First-principles data

compound & space group & system & expt. & functional & average volume per atom [Å3/atom] \\
\hline
nickeline (NiAs) & P63/mmc & at 5 GPa & NiAs (P63/mmc) at ambient pressure: volume = 14.07 Å³/atom (diffraction) & AM05 & 13.3 \\